Computed values

tetragonal strontium nickel tungstate, uniaxial strain ∥ [001]: -2%; HSEsol; computed band gap: 3.68 eV; vs measured: unstrained Sr2NiWO6 (I4/m): band gap = 3.3 eV (powder, UV-vis diffuse reflectance)
Ga4Al4N5As3 in P3m1; optPBE-vdW; volume: 15.5 Å³ per atom
Al4Ni in I4/m, tetragonal, -2.4% (001) biaxial strain; OFR2; density of states within about 0.2 eV of the Fermi level: 0.418 states/eV per atom
Al5Pt2Ti in I4/mmm, tetragonal, uniaxial strain ∥ [100]: -1.2%; EAM (force field); energy relative to the unstrained cell: 0.606 meV/atom; uniaxial stress, positive in tension: -1.003 GPa